Simulation summary

Crystal & Symmetry & Case & lab value & Method & Remark & Result \\
\hline
cubic K$_{2}$PtH$_{6}$ (potassium hexahydridoplatinate(IV)) & Fm-3m, No. 225 & - & - & GW (G0W0@PBE) & - & calculated E$_{g}$ (direct) 6.571 eV \\
Ge3Si & P3m1 & - & - & GFN1-xTB (tight binding) & - & V/N 24 Å^3/atom \\
h-scandium mononitride & P6$_{3}$/mmc, No. 194 & [0001] axis strained uniaxially by -2% & - & AM05 & doubtful: it includes the strain energy of another functional's geometry & total energy per atom referenced to zero strain 7.319 meV/atom \\
monoclinic HfPtS$_{2}$Se$_{2}$ & Pm, No. 6 & [010] axis strained uniaxially by -2% & - & GW (G0W0@PBE) & - & calculated band gap 1.1 eV \\
In6SbBi5 & Pmm2 & - & - & GGA-PBE & - & maximum first-shell bond length around indium 3.954 Å \\
orthorhombic Sc$_{2}$InN$_{3}$ & Immm, No. 71 & - & - & GGA-PBE & - & bulk modulus K 184 GPa \\
tetragonal NiCuAl$_{2}$ & P4/mmm, No. 123 & - & - & GGA-PBE & - & V/N 13 Å^3/atom \\
Na4SbNbAs4 & I222, No. 23 & - & - & GGA-PBE & - & E$_{f}$ -0.4 eV per atom \\
monoclinic MoN (molybdenum mononitride) & C2/m, No. 12 & - & - & rev-vdW-DF2 & - & average band velocity magnitude at E$_{F}$ 4.554 10⁵ m/s; ΔE (vs. P63/mmc phase) 286.9 meV/atom \\
orthorhombic Hf$_{2}$ZrVO$_{8}$ & Cmmm, No. 65 & - & - & r²SCAN & - & E$_{f}$ -3.5 eV per atom \\
NaCl-type strontium monotelluride & - & [111] axis strained uniaxially by -1% & unstrained SrTe (Fm-3m): smallest direct gap 3.6 eV (optical spectroscopy) & r²SCAN & - & calculated band gap 2.1 eV \\
monoclinic B$_{2}$NP & Cm, No. 8 & - & - & PBE+D3 & - & V/N 10 Å^3/atom \\
ZnTe & P6422 & - & ZnTe (F-43m): band gap 2.26 eV & AM05 & - & calculated E$_{g}$ (direct) 0.443 eV \\
Rh4Ti3Al & Im-3m & - & - & GGA-PBE & - & density of states within about 0.2 eV of the Fermi energy 1.250 states/eV per atom \\
tetragonal SnZr$_{2}$NbO$_{8}$ & P-4m2, No. 115 & - & - & MACE-MPA-0 (machine-learned potential) & - & lowest zone-centre optic mode frequency (negative when imaginary) -65.59 cm-1 \\
orthorhombic ordered Sc$_{0.75}$Al$_{0.25}$N & Pmmm, No. 47 & - & - & r²SCAN+rVV10 & - & E$_{f}$ -2.0 eV per atom \\
orthorhombic Rb$_{4}$AgInH$_{8}$ & Cmmm, No. 65 & - & - & PET-OMAD-S (machine-learned potential) & - & V/N 22 Å^3/atom \\
hexagonal HfZrWC & P-6m2, No. 187 & [0001] axis strained uniaxially by -1% & - & TPSS & - & density of states within about 0.2 eV of the Fermi energy 0.879 states/eV per atom \\
monoclinic BaN$_{2}$ (barium diazenide) & C2/c, No. 15 & [100] axis strained uniaxially by -2.4% & unstrained BaN2 (C2/c): volume 18.39 Å³/atom (295 K, diffraction) & r²SCAN & - & V/N 18 Å^3/atom \\
tetragonal Pt$_{2}$CuAl & I-4m2, No. 119 & - & - & GGA-PBEsol & - & density of states within about 0.2 eV of the Fermi energy 0.374 states/eV per atom; average band velocity magnitude at E$_{F}$ 6.584 10⁵ m/s; arithmetic mean of the Voigt and Reuss shear moduli 45.28 GPa; E$_{Hill}$ 126.9 GPa; C11 248.8 GPa; C12 207.6 GPa \\
tetragonal ordered In$_{0.5}$Al$_{0.5}$Sb & P-4m2, No. 115 & -2.25% biaxial strain parallel to (001), zero out-of-plane strain & - & PET-MAD-S 1.6 (machine-learned potential) & - & total energy per atom referenced to zero strain 10.89 meV/atom; mean in-plane stress (negative in compression) -2.527 GPa \\
Ir4GeSi & R-3m & - & - & GGA-PBEsol & - & calculated band gap 0.0 eV \\
trigonal TiCl$_{2}$ (titanium(II) chloride) & P-3m1, No. 164 & - & - & optB88-vdW & - & density of states within about 0.2 eV of the Fermi energy 0.686 states/eV per atom; DOS spin polarization near E$_{F}$ 14.25 % \\
tetragonal MgSnZn$_{2}$O$_{4}$ & P-42m, No. 111 & uniaxial [001] strain of +1.6%, laterally clamped & - & mBJ & - & effective mass of electrons 0.59 m_e \\
Cr$_{3}$CoS$_{4}$Br$_{4}$ & - & ultrathin sheet, ε$_{xx}$ = +2.4%, other strain components zero, x ∥ shortest lattice vector & - & PBE+U & - & largest on-site spin moment 3.124 μB \\
tetragonal Pb$_{2}$MgF$_{6}$ & I4/mmm, No. 139 & - & - & SevenNet-0 (machine-learned potential) & - & E$_{f}$ -2.7 eV per atom \\
tetragonal ordered Hf$_{0.75}$Zr$_{0.25}$Se$_{2}$ & P-42m, No. 111 & - & - & r²SCAN & - & calculated E$_{g}$ (direct) 0.758 eV \\
cubic ordered Al$_{0.25}$Ga$_{0.75}$Sb & P-43m, No. 215 & biaxial ε$_{∥}$ = -1.2%, (110) plane & - & GGA-PBE & doubtful: the gap is so narrow that the bands may be crossed or inverted & calculated E$_{g}$ (direct) 0.110 eV \\
r-boron nitride & R3m, No. 160 & - & BN (F-43m): volume 5.91 Å³/atom (diffraction) & optB86b-vdW & - & V/N 9 Å^3/atom \\
α-moly disilicide & - & - & - & PET-OMAD-S (machine-learned potential) & - & lowest zone-centre optic mode frequency (negative when imaginary) 274.1 cm-1 \\
TiMoRu3Co3 & P-4m2 & - & - & DFT-LDA & - & density of states within about 0.2 eV of the Fermi energy 1.045 states/eV per atom \\
monoclinic Zr$_{4}$PtZn & C2/m, No. 12 & [100] axis strained uniaxially by +3% & - & GGA-PBEsol & - & density of states within about 0.2 eV of the Fermi energy 0.710 states/eV per atom; total energy per atom referenced to zero strain 3.340 meV/atom; uniaxial stress (tension positive) 1.853 GPa \\